Ag2MgSnS4 in P-42m, No. 111 | r²SCAN+rVV10 | mass density: 4.30 g/cm³ | energy above the convex hull of competing phases: 45 meV per atom | E_coh per atom: 3.63 eV per atom
AgIn5Te8 in P-42m | AMSET without the carriers' screening of phonons (r²SCAN's bands fitted to HSE06's, with spin-orbit coupling) | μ_h (AMSET, 600 K): 18 cm2/V·s | AMSET-calculated p-type power factor maximized over carrier concentration at 600 K: 11.9 μW/(cm K²) | p-type Seebeck coefficient S (10¹⁹ cm⁻³, 600 K, AMSET): 353 μV K⁻¹ | ZT_max (p-type, T = 600 K, κ_ph assumed): 0.36 | hole mobility μ_h at 600 K along the second-highest-mobility axis (AMSET): 21 cm2/V·s | polar optical phonon scattering rate of holes in the pure crystal at 600 K: 125.8 per ps
Ti3GeC in Cmcm, No. 63, (150) slab | r2SCAN meta-GGA | vacuum work function: 3.8 eV
HfVO4 in P2/c | r²SCAN+U | net magnetization: 0.0 μ_B/atom
YInSe3 in Pnma, No. 62 | r²SCAN+rVV10 (remark: without LO-TO splitting) | maximum zone-center phonon frequency (no LO-TO splitting): 217 1/cm
MgBeSe2 in I-42d, No. 122, temperature: 300, mass of: Be, mass: 200.6 | Boltzmann equation in r²SCAN+rVV10, with Be's mass set to 200.6 | orientation-averaged phonon thermal conductivity at 300 K from the Boltzmann transport equation using r²SCAN and a modified mass for one element: 7.62 W m⁻¹ K⁻¹ | phonon thermal conductivity κ_ph in the highest-κ direction at 300 K, from the Boltzmann equation with r2SCAN and a modified mass for one element: 7.76 W m⁻¹ K⁻¹ | lattice thermal conductivity along the least conductive direction at 300 K (BTE, r2SCAN, one element's atomic mass modified): 7.55 W m⁻¹ K⁻¹ | lattice thermal conductivity anisotropy κ_max/κ_min at 300 K with one element's mass changed (BTE, r2SCAN): 1.03 | κ_lat (avg., isotopically pure, 300 K, r2SCAN-BTE, mass of one element modified): 7.76 W m⁻¹ K⁻¹ | average frequency-normalised phonon broadening at 300 K from Boltzmann transport in r2SCAN with a modified mass for one element: 0.83 %
SrAgSF in P4/nmm, No. 129 | HSE06 hybrid DFT | formation energy per atom: -2.2 eV per atom
Pb4SnTeS4 in R3m, No. 160 | strained cells' levels (r²SCAN, without spin-orbit coupling) | hole deformation potential: 4.1 eV
YbPSe3 in R-3, No. 148 | HSE06 hybrid DFT | calculated energy gap: 1.4 eV
Cr2Sb2O11 in R32, No. 155 | r²SCAN+U | net magnetization: 0.0 μ_B/atom
Th5Cu6 in Cmmm, No. 65, (010) slab | r2SCAN meta-GGA | γ_surf: 1.1 J m⁻²
ZnAl2O4 spinel in Fd-3m, temperature: 300, grain: 20, mass of: Zn, mass: 27.0 | Boltzmann equation in the hybrid HSE06, with Zn's mass set to 27 | HSE06 mean phonon thermal conductivity κ_ph from the Boltzmann transport equation for 20 nm grains at 300 K with the mass of one atomic species altered: 9.17 W m⁻¹ K⁻¹
Th5C in R-3m, No. 166 | r2SCAN meta-GGA | formation energy per atom: -0.1 eV per atom
BiCuTe2 in P3m1, No. 156, (0001) slab | r2SCAN meta-GGA | γ_surf: 0.1 J m⁻²
Zr5Au3 in P4/mmm, No. 123, (214) slab | r2SCAN meta-GGA (remark: perhaps lowered by a distortion) | γ_surf: 1.6 J m⁻²
Ag2MgSnTe4 in I-42m | ensemble Monte Carlo (on r²SCAN's valleys corrected by HSE06) | electron drift velocity reduction from E_peak to 2E_peak: 19 % | peak electron drift velocity: 0.85 10⁷ cm/s | E-field to attain 90% of max. electron velocity: 5.2 kV/cm | average carrier energy for electrons under a 20 kV/cm applied field: 0.183 eV | average electron velocity over the first 50 nm at 20 kV/cm: 1.36 10⁷ cm/s | electron drift velocity v_d at E = 20 kV/cm: 0.641 10⁷ cm/s
HP3-SiS2, temperature: 300 | HSE06 hybrid DFT | phonon thermal conductivity along c at 300 K from Boltzmann transport calculations with the HSE06 hybrid functional: 15.31 W m⁻¹ K⁻¹
Ca6ZnMnO8 in P4/mmm, No. 123, (001) slab | r²SCAN+U | γ_surf: 0.7 J m⁻²
Na2HgF6 in Pnnm, No. 58, (110) slab | r2SCAN meta-GGA | ionization potential: 8.8 eV
CaRhAs2 in Pnma | r2SCAN meta-GGA | clean-limit coherence length (r2SCAN): 828 nm | clean-limit London penetration depth (r2SCAN): 78 nm | λ_ep⟨(ħω)²⟩ with the r²SCAN functional: 137 meV² | logarithmic moment ω_log of the Eliashberg spectral function at the r2SCAN level: 15.1 meV
popovite (Cu5O2(AsO4)2) | harmonic phonons (r²SCAN+U, with PBEsol+U's Born charges) | lowest q = 0 optical phonon wavenumber at the r2SCAN+U level (negative for an unstable mode): 77 1/cm | r2SCAN+U wavenumber of the highest optical mode at Γ excluding the non-analytical term: 836 1/cm | wavenumber of the softest cell-doubling mode from r²SCAN+U (negative when imaginary): 47 1/cm | frequency of the most unstable phonon mode from r²SCAN+U (negative, or 0 if all modes are stable): 0 1/cm | highest lattice vibrational frequency from r2SCAN with a Hubbard U correction: 881 1/cm | mean phonon wavenumber at the r²SCAN+U level: 369 1/cm
Ni2BeSi in Fm-3m, No. 225 | r2SCAN meta-GGA | degree of current spin polarization (negative when minority-spin dominated): 0.00 % | lowest plasma frequency ω_p along any direction: 7.58 eV | ω_p (maximum over directions): 7.58 eV | resistivity scaling figure of merit ρ_0 × λ: 6.5 10⁻¹⁶ Ω m² | resistivity–mean free path product along the most favorable axis: 6.5 10⁻¹⁶ Ω m² | ρ × λ (worst-case axis): 6.5 10⁻¹⁶ Ω m²
BaSr2AlO4F in I4/mcm, No. 140 | phonons at Γ and the response to a field (r²SCAN) | relative permittivity ε_r (static, AMSET input): 13.3 | effective phonon energy for polar optical scattering: 51 meV
Sr3MoN4 in Pbca | HSE06 hybrid DFT | atomic volume: 18 Å^3/atom; vs experiment: volume 18.28 Å³/atom (diffraction)
MgZn3Te4 in I-42m, No. 121 | r2SCAN meta-GGA | phononic thermal conductivity κ_ph parallel to the crystallographic a axis at 300 K from the BTE at the r2SCAN level: 12.70 W m⁻¹ K⁻¹ | r2SCAN lattice thermal conductivity κ_L in the b direction at 300 K from the phonon Boltzmann equation: 12.70 W m⁻¹ K⁻¹ | r2SCAN BTE lattice thermal conductivity along c at 300 K: 11.96 W m⁻¹ K⁻¹ | r2SCAN BTE mean free path Λ_50 at 50% thermal conductivity accumulation at 300 K: 403.8 nm | average lattice thermal conductivity κ_L at 300 K without isotope scattering (Boltzmann transport equation, r2SCAN): 12.81 W m⁻¹ K⁻¹ | four-phonon scattering rate of heat-carrying phonons normalized to their total rate at 300 K (Boltzmann equation, r2SCAN functional): 19.0 %
SrTe2 in I4/mcm, No. 140 | Boltzmann equation in r²SCAN+rVV10 | wave-like tunneling fraction of the lattice thermal conductivity at 300 K from the Boltzmann transport equation with r2SCAN: 5.00 % | κ_L anisotropy (max/min) at 300 K from the r²SCAN phonon BTE: 1.17 | lowest directional κ_L at 300 K (r2SCAN, phonon BTE): 1.79 W m⁻¹ K⁻¹ | average phonon linewidth-to-frequency ratio at 300 K from the Boltzmann transport equation with r2SCAN: 2.30 % | r2SCAN BTE lattice thermal conductivity at 300 K, averaged over x, y and z: 1.99 W m⁻¹ K⁻¹
InSnO2 in R-3m, No. 166 | r2SCAN meta-GGA | mass density: 6.98 g/cm³ | energy above the convex hull of competing phases: 107 meV per atom | E_coh per atom: 4.24 eV per atom | N(E_F): 0.12 per eV per atom
Ho4MgS7 in Cm, element: S, site: S7 | the Bethe-Salpeter equation for an X-ray absorption spectrum (on r²SCAN's bands) (remark: at one of S's 7 sites) | BSE-calculated cross-section σ at the first peak of the sulfur K-edge NEXAFS spectrum: 0.20 Mb
tetragonal ZrOS in P4/nmm, temperature: 300 | Boltzmann equation in r²SCAN+rVV10 | mean phonon thermal conductivity κ_ph at 300 K calculated using r2SCAN with van der Waals corrections: 17.9 W m⁻¹ K⁻¹ | lowest directional κ_L at 300 K (r2SCAN, phonon BTE): 11.83 W m⁻¹ K⁻¹ | κ_L anisotropy (max/min) at 300 K from the r²SCAN phonon BTE: 1.77 | average phonon linewidth-to-frequency ratio at 300 K from the Boltzmann transport equation with r2SCAN: 0.85 % | wave-like tunneling fraction of the lattice thermal conductivity at 300 K from the Boltzmann transport equation with r2SCAN: 1.23 %
Ga2O3 in Pbcn, No. 60 | r2SCAN meta-GGA | B_0: 235 GPa; vs experiment: Ga2O3 (β, C2/m): bulk modulus 185 GPa (single crystal)
Zr2RuGa3 in Cm, No. 8 | r2SCAN meta-GGA | shear modulus μ: 49 GPa | E-modulus: 129 GPa
CaZn4Se5 in P3m1, (11-20) surface | r2SCAN meta-GGA | γ_surf: 0.3 J m⁻²